First-principles data

| compound | symmetry | system | method | remark | result | measured |
|---|---|---|---|---|---|---|
| rock-salt BaTe | Fm-3m | -4.5% uniaxial strain along [111] | PBE+D3(BJ) | - | volume 41.9 Å³/atom | unstrained BaTe (Fm-3m): volume 42.62 Å³/atom (diffraction) |
| nickel (Ni) | Im-3m, no. 229 | - | PET-OMat-S (machine-learned potential) | - | volume 10.8 Å³/atom | Ni (Fm-3m): volume 10.94 Å³/atom (diffraction) |
| manganese iron boride MnFe$_{7}$B$_{4}$ | Cmm2, no. 35 | +2.4% isotropic strain within the (001) plane | DFT-PBEsol | doubtful | longest distance from Mn to its first shell of neighbours 2.694 Å | - |
| InGaSSe | P-6m2, no. 187 | -1% axial strain in the [1-100] direction | PBE+D3(BJ) | - | lowest optical phonon at the zone centre (negative if imaginary) 17.00 cm⁻¹ | - |